Crystal & Symmetry & Case & Method & Remark & Theoretical smallest direct gap [eV] & expt. \\
\hline
MgC$_2$ (magnesium carbide) & P4$_2$/mnm, tetragonal & (100) slab, thickness t = 7.8 Å & HISS & - & 4.810 & - \\
BaNiO2 & Cmcm & (100) surface, 11.3 Å film & GAM & doubtful: the gap is so narrow that the bands may be crossed or inverted & 0.156 & - \\
ordered Mg$_{0.25}$Hg$_{0.75}$S$_{0.75}$Se$_{0.25}$(11$\bar{2}$0) slab & R3m, rhombohedral & thickness t = 10.4 Å & HISS+SOC & - & 1.914 & - \\
RbBa$_2$TaO$_5$ (rubidium barium tantalum oxide) & Immm, orthorhombic & (100) slab, thickness t = 4.0 Å & DFT-PBEsol & - & 2.429 & - \\
Sr$_4$HgPb$_2$ intermetallic & R$\bar{3}$m, rhombohedral & (0001) slab, thickness t = 9.2 Å & hybrid DFT (HSE06) & - & 0.762 & - \\
ordered Mg$_{0.5}$Zn$_{0.5}$S & I$\bar{4}$2d, tetragonal & - & TM & - & 2.916 & - \\
AuAsTe$_4$(010) slab & C2/m, monoclinic & thickness t = 6.3 Å & r2SCAN+SOC & doubtful: the gap is so narrow that the bands may be crossed or inverted & 0.152 & - \\
Ba2SrS3 & P-3m1 & (10-10) surface, 11.4 Å film & hybrid DFT (HSE06) & - & 2.221 & - \\
Rb$_2$ZrCl$_4$Br$_2$ & C2/m, monoclinic & - & DFT (LDA) & - & 3.186 & Rb2ZrCl4Br2 (alloy, Fm-3m): optical gap = 3.78 eV (optical band gap) \\
InBr$_3$ (indium bromide) & C2/m, monoclinic & - & evGW0@PBEsol & - & 4.713 & - \\
CuCdAlTe$_3$ (copper cadmium aluminum telluride) & Cm, monoclinic & - & hybrid DFT (HSE06) & - & 1.464 & - \\
ordered InP$_{0.2}$As$_{0.8}$(100) slab & Imm2, orthorhombic & thickness t = 4.3 Å & WC & - & 1.717 & - \\